Computed values

Experiment gives Zn2SiO4 (willemite, R-3) a band gap of 5.4 eV. With GW (G0W0 from PBE), we obtain for zinc silicate in I4/mmm, #139 a computed smallest direct gap of 3.541 eV.
In the lab, BaTiO3 (tetragonal, P4mm) at ambient pressure shows a smallest direct gap of 3.13 eV (single crystal, 298 K, from k^2 extrapolation, optical absorption edge). With WC, we obtain for tetragonal BTO (pressurized to 8 GPa) a computed smallest direct gap of 1.967 eV.
With HSE06@PBE, we obtain for BeCdSi2P4 in I-4, #82 (pressurized to 4 GPa) a computed smallest direct gap of 2.008 eV.
Calculations on Li2NaAs in Fm-3m, #225 with r2SCAN+D3(BJ) yield a computed smallest direct gap of 2.509 eV.
Experimentally, ZnS (cubic, F-43m) has a band gap of 3.68 eV (298 K). Calculations on 15R-zinc sulphide with PBEsol+U yield a computed smallest direct gap of 2.225 eV.
With optB88-vdW, we obtain for TaVO5 in P21/m, #11 (+2.4% [100]/[010] shear strain) (remark: doubtful: the cell may not be fully relaxed) a computed smallest direct gap of 2.091 eV.
Calculations on PbCd3Se2Te2 in Cm, #8 with GLLB-SC yield a computed smallest direct gap of 2.001 eV.
When BaF2 (Fm-3m) is measured, the smallest direct gap is 11.0 eV (far-UV reflectance). Calculations on cubic barium fluoride in Fm-3m, #225 with DFT-LDA yield a computed smallest direct gap of 6.361 eV.
Calculations on a 2D sheet of lead monoxide with HSE06@PBE yield a computed smallest direct gap of 3.926 eV.
With HSE06 hybrid DFT, we obtain for MgZnNF in P-6m2, #187 (biaxially strained by -2% in the (0001) plane) a computed smallest direct gap of 0.957 eV.
With GGA-PBE, we obtain for InAl3O6 in Cm, #8 (lattice fixed to that of InGa3O6) a computed smallest direct gap of 2.058 eV.
With PBE0@PBE, we obtain for Cs2AgInCl6 double perovskite in Fm-3m (at 1 GPa) a computed smallest direct gap of 3.099 eV.
With GGA-PBE, we obtain for Al2SeS in Pmn21, #31 (uniaxial [001] strain of -1%) a computed smallest direct gap of 1.751 eV.
With HSE06@PBE, we obtain for CdHgZnTe3 in Cm, #8 a computed smallest direct gap of 0.997 eV.
Experiment gives unstrained InN (zincblende, F-43m) a band gap of 0.61 eV (direct). With HSEsol, we obtain for cubic indium(III) nitride (uniaxial [111] strain of +1%) a computed smallest direct gap of 0.302 eV.
When MgO (Fm-3m) is measured, the band gap is 7.8 eV. With r2SCAN+D3(BJ)-ATM, we obtain for magnesia in P42/mnm, #136 a computed smallest direct gap of 4.215 eV.
Calculations on ZrSiC2 in P63mc, #186 with HSE06@PBE yield a computed smallest direct gap of 1.673 eV.
Calculations on a sheet of BSb with GGA-PBEsol yield a computed smallest direct gap of 0.327 eV.
Calculations on Ge3Si7 in R3m (on the lattice of Sn3Si7) with GGA-PBEsol yield a computed smallest direct gap of 0.522 eV.
When Cu3N (Pm-3m) is measured, the smallest direct gap is 1.77 eV (direct Tauc gap, N-rich film sputtered in N2+Ar at 3.5 Pa, surface oxidised, transmission). Calculations on cubic copper(I) nitride (uniaxial [001] strain of -1.2%) with HSE06 hybrid DFT yield a computed smallest direct gap of 1.590 eV.
Calculations on Ag2AlGaTe4 in I-4, #82 with DFT-LDA yield a computed smallest direct gap of 0.667 eV.
Calculations on TiSiC2 in P63mc (on the lattice of TaSiC2) with r2SCAN meta-GGA yield a computed smallest direct gap of 0.900 eV.
Calculations on rubidium auride in Pm-3m, #221 (under biaxial strain of -4.5% in the (001) plane, other dimensions fixed) with GGA-PBE (remark: doubtful: the gap is so narrow that the bands may be crossed or inverted) yield a computed smallest direct gap of 1.456 eV.
As measured, unstrained Li3PO4 (Pnma) has an optical gap of 8.37 eV (single crystal, 78 K, optical absorption edge at K = 100 cm-1). With HSE06@PBE, we obtain for gamma-trilithium phosphate (under biaxial strain of -3% in the (001) plane, other dimensions fixed) a computed smallest direct gap of 8.136 eV.